Computed values

crystal	symmetry	theory	remark	result	experimental value
AgGaSTe	Cc	DFT-r2SCAN	without LO-TO splitting	maximum zone-center phonon frequency (no LO-TO splitting) 326 cm-1	-
AgIn5	P-62m	PBEsol+D3(BJ)	-	mean density of states in a window of roughly ±0.2 eV centred on E_F 0.418 states/eV per atom	-
tin selenide	P6₃mc	HISS	-	theoretical energy band gap 0.4 eV	SnSe (orthorhombic alpha-SnSe, Pnma): band gap 0.96 eV (single crystal, 300 K)
magnesium thioaluminate	P4̄2m	MS2	-	volume per atom 22 A^3/atom	MgAl2S4 (Pnma): volume 19.10 Å³/atom (diffraction)
NbRhCo₄	F4̄3m	DFT-HSE06	doubtful: the run may have ended in a false, metastable or unconverged electronic or spin state	lowest Γ-point phonon frequency excluding acoustic modes (imaginary reported as negative) -332.8 cm-1	-
NaBeAs	P-6m2	DFT-HSE06	doubtful: it includes the strain energy of another functional's geometry	E_f -0.5 eV/atom	-
Mg₂AlNbO₆	R3	DFT-PBEsol	-	density ρ 4.363 g/cm³; mean nearest-neighbor separation 1.925 Å; a-axis length 5.074 Å; cell parameter along the c axis 13.55 Å; average nearest-neighbor distance at the 3-coordinate Al site 1.868 Å	-
FeSi	P6/mmm	DFT (LDA)	-	magnetic moment 0.5 μB/atom	FeSi (phase not stated): saturation moment per atom 0.1 μB (5 K, disordered alloy, per Fe atom, magnetisation measurements)
ordered In₀.₂Al₀.₈Sb	Imm2	DFT-PBEsol	doubtful	orientationally averaged electronic relative permittivity ε_r,∞ 12.79; n_∞ (orientational average) 3.576	-
Sr₂IrZn	Amm2	SCAN	-	mean density of states in a window of roughly ±0.2 eV centred on E_F 0.445 states/eV per atom; mean Fermi speed 4.561 10⁵ m/s	-
Zr₃Nb₂MoN₆	P3m1	DFT-PBEsol	-	electron-phonon resistivity at 300 K 102 μΩ·cm	-
FeCd₃Se₄	P4̄2m	DFT-HSE06	-	volume per atom 28 A^3/atom	-